First-principles data

According to r2SCAN, Co₂₁Cu₆Al₂₅Ge₂ (#65) (remark: the magnetic order is undecided) has a magnetization M of 0.00 μB/atom.
Measurements on AlBO3 (R-3c) find a bulk modulus of 207.2 GPa (synchrotron powder XRD in a diamond anvil cell at room temperature). At the r²SCAN+rVV10 level, AlBO₃ (#15) shows a B_0 of 270 GPa.
According to r²SCAN+rVV10, CuInSe₂ (#10) has a ⟨γ⟩_Wulff of 0.30 J/m², a relative area of the most exposed facet family in the Wulff construction of 47 %, a flatness of the crystal's equilibrium form of 1.52, a Wulff shape elongation of 1.81, an equilibrium morphology sphericity of 0.78 and a 5 nm particle formation energy of -0.390 eV per atom.
At the HSE06 level, LiAl₃SiB₂O₁₀ (#7) shows a calculated smallest valence-to-conduction band separation at the same k-point of 8.81 eV.
According to r2SCAN, PdAuRe2N4 (Pm) has a density of 13.10 g/cm^3, a decomposition energy ΔE_d (compound minus competing phases) of 197 meV atom⁻¹, an E_coh per atom of 5.13 eV per atom and a DOS at the Fermi level of 0.27 per eV per atom.
According to r2SCAN, MgZnSn₂As₄ (#82) has a density of 4.92 g/cm^3, a decomposition energy ΔE_d (compound minus competing phases) of 8 meV atom⁻¹ and an E_coh per atom of 2.98 eV per atom.
According to r²SCAN+rVV10, the (112̄0) face of HgBe₃Te₄ (#186) has a surface energy of 0.39 J/m².
At the HSE06 level, RaSc2O4 (P21) shows a magnetization M of 0.00 μB/atom.